Simulation summary

According to MACE-MPA-0 (machine-learned potential), RuNiSi2 (P21) (+2% biaxial strain in the (001) plane, other dimensions held) has an energy difference ΔE with respect to the unstrained lattice of 12.47 meV/atom and a half-trace of the in-plane stress tensor (compression negative) of 7.659 GPa.

According to DFT-PBE, Cd<sub>4</sub>Hg<sub>2</sub>STe<sub>5</sub> (P3m1, no. 156) (-2% uniaxial strain along [0001]) has a cell volume per atom of 34.5 Å3/atom.

According to MACE-MPA-0 (machine-learned potential), Mg<sub>3</sub>Sb<sub>2</sub>P<sub>4</sub> (P-43m, no. 215) (+3.6% biaxial strain in the (001) plane, other dimensions held) has a min. optical phonon freq. at Γ (imag. as negative) of 89.18 cm^-1.

At the DFT-PBEsol level, ThCu<sub>2</sub>Sn<sub>2</sub> (P4/nmm, no. 129) (+1% biaxial strain in the (001) plane) shows an energy difference ΔE with respect to the unstrained lattice of 1.245 meV/atom and a half-trace of the in-plane stress tensor (compression negative) of 0.841 GPa.

According to DFT-PBE, rutile-type tungsten dioxide has a cell volume per atom of 11.3 Å3/atom. In the lab, WO2 (P21/c) shows a volume of 11.09 Å³/atom (diffraction).

At the DFT-PBEsol level, SnGe<sub>3</sub>SSe<sub>3</sub> (Pmm2, no. 25) (+0.75% uniaxial strain along [001]) shows a longest Se bond length in the first coordination shell of 3.098 Å.

According to DFT-PBE, AlB2-type MgB2 (P6/mmm) (at 9 GPa) has a bulk resistivity × MFP, basal plane of 8.250 10⁻¹⁶ Ω m² and a ρ<sub>0</sub> × λ (∥ c) of 9.793 10⁻¹⁶ Ω m².

According to DFT-r2SCAN, Ba<sub>3</sub>P (P6<sub>3</sub>/mcm, no. 193) (at 2 GPa) has a min. optical phonon freq. at Γ (imag. as negative) of 34.02 cm^-1.

At the DFT-PBEsol level, rhombohedral rubidium lanthanum sulfide RbLaS2 (No. 166) (+0.8% [0001] uniaxial strain) shows a mean transverse normal strain of -0.180 %.

At the DFT-r2SCAN level, Sr<sub>3</sub>HfZr<sub>2</sub>O<sub>9</sub> (Cmmm, no. 65) (remark: doubtful) shows a hole effective mass (harmonic mean over directions) of 1.267 m₀.

According to LAK, CaH<sub>12</sub>O<sub>6</sub>I<sub>2</sub> (P321, no. 150) has a CBM effective mass of 0.37 m₀.

According to r2SCAN+rVV10, PtWSe<sub>2</sub>Te<sub>2</sub> (Pm, no. 6) has an average distance from the W site to its 6 nearest neighbors of 2.659 Å.

According to vdW-DF, HfMoPt<sub>8</sub> (P-1, no. 2) (+2.4% uniaxial strain along [001]) has a N(E) within ~0.2 eV of E<sub>F</sub> of 1.084 states/eV per atom, an energy difference ΔE with respect to the unstrained lattice of 5.605 meV/atom and a uniaxial stress (tension positive) of 4.527 GPa.

According to DFT-PBEsol, GaAlAsSb (R3m, no. 160) (+1.5% uniaxial strain along [0001]) has an energy difference ΔE with respect to the unstrained lattice of 1.880 meV/atom and a uniaxial stress (tension positive) of 1.618 GPa.

At the HSE03 level, a 2D slab of Bi<sub>5</sub>SbS<sub>9</sub> (+3% biaxial strain in its plane) shows a calculated E<sub>g</sub> (direct) of 1.275 eV.

According to DFT-PBEsol, monoclinic cobalt monogermanide (C2/m, no. 12) (-2.4% biaxial strain in the (001) plane, other dimensions held) has an average distance from each atom to its closest neighbor of 2.326 Å, a smallest first-neighbour distance of germanium of 2.306 Å and a longest Ge bond length in the first coordination shell of 2.440 Å.

At the GW (G0W0 from LDA) level, magnesium zirconate (P4mm, no. 99) (on the lattice of MgTiO3) shows a calculated bandgap energy of 3.53 eV.

According to SevenNet-0 (machine-learned potential), GeCO<sub>4</sub> (C2, no. 5) has a formation energy of -1.30 eV per atom.

At the DFT-PBE level, ordered InP<sub>0.5</sub>As<sub>0.5</sub> (P-4m2, no. 115) (at 0.5 GPa) (remark: without LO-TO splitting) shows an ω<sub>max</sub>(Γ) of 284 cm^-1.

At the DFT-PBE level, RhCo (Fd-3m, no. 227) shows a cell volume per atom of 12.8 Å3/atom.

At the DFT-PBEsol level, AgNa<sub>4</sub>Cl<sub>5</sub> (Immm, no. 71) (-4.5% biaxial strain in the (001) plane) shows an energy difference ΔE with respect to the unstrained lattice of 16.08 meV/atom and a half-trace of the in-plane stress tensor (compression negative) of -2.636 GPa.

At the DFT-PBE level, Sr<sub>2</sub>TiZrO<sub>6</sub> (P4/mmm, no. 123) shows a density of 5.063 g/cm3, an average distance from each atom to its closest neighbor of 2.157 Å, a unit-cell parameter a of 4.079 Å, a unit-cell parameter c of 8.088 Å and an average distance from the Zr site to its 6 nearest neighbors of 2.065 Å.

At the DFT-PBEsol level, Al<sub>2</sub>Zr<sub>2</sub>O<sub>7</sub> (C2/m, no. 12) shows a CBM effective mass of 1.11 m₀.

At the GLLB-SC level, TiSiC<sub>2</sub> (P6<sub>3</sub>mc, no. 186) shows a CBM effective mass of 0.47 m₀.